DFT results

formula & space group & method & K0 [GPa] & experimental value \\
\hline
Mg7Co2O9 & #65 & r2SCAN+U & 173 & - \\
CdSe & Pa-3 & r2SCAN+rVV10 & 53 & CdSe (wurtzite, P63mc): bulk modulus = 53 GPa \\